* Ag (Fm-3m), -0.75% biaxial strain in the (111) plane: PBEsol (remark: doubtful: the k-mesh, or the interpolation on it, may be too coarse) V/N 16.5 Å³ per atom [measured: unstrained Ag (Fm-3m): volume = 16.87 Å³/atom (diffraction)]
* hexagonal PdPt2CoGe2 (P-6m2): LDA formation energy from the elements -0.25 eV atom⁻¹
* orthorhombic ZrMnIr (Imma), +1.5% (001) biaxial strain: MACE-MPA-0 (machine-learned potential) strain-induced change in total energy 5.841 meV per atom, average in-plane stress (σxx + σyy)/2 (tensile > 0) 3.807 GPa
* c-In2O3, +1.5% (111) biaxial strain: r²SCAN calculated direct band gap 1.524 eV [measured: unstrained In2O3 (cubic, Ia-3): band gap = 2.8 eV]
* Mg2Pb3GeSn2S8 (C2/m): HSE06 average of the 6 shortest interatomic distances from the S site 2.852 Å
* orthorhombic IrIn2BiO8 (Cmmm), +0.8% (001) biaxial strain: PBEsol near-Fermi-level density of states (DOS, window half-width ≈ 0.4 eV) 0.284 states/eV per atom, spin polarisation in the vicinity of the Fermi level 10.89 %, maximum local spin moment 0.804 Bohr magnetons, strain-induced change in total energy 1.026 meV per atom, average in-plane stress (σxx + σyy)/2 (tensile > 0) 2.005 GPa
* tetragonal SrCaCoMoO6 (P4_2/m): PBEsol (remark: doubtful: two programs disagree under PBEsol) spin polarisation in the vicinity of the Fermi level -66.49 %
* Mg2ZnO3 (I4/mmm), +0.5% biaxial strain in the (100) plane: PBEsol calculated energy band gap 2.27 eV
* orthorhombic Cu2CdTiSe2Te2 (Fmm2): PET-MAD-S 1.6 (machine-learned potential) (remark: without LO-TO splitting) highest phonon wavenumber at q = 0 (without LO–TO splitting) 303 cm^-1
* AgCuF3 (Pm-3m): MGGAC near-Fermi-level density of states (DOS, window half-width ≈ 0.2 eV) 0.344 states/eV per atom
* rhombohedral Sc4AgNi2Cd (R-3m): HISS calculated energy band gap 0.00 eV
* MnFe3Sn4 (R3): PET-OMat-S (machine-learned potential) (remark: without LO-TO splitting) highest phonon wavenumber at q = 0 (without LO–TO splitting) 227 cm^-1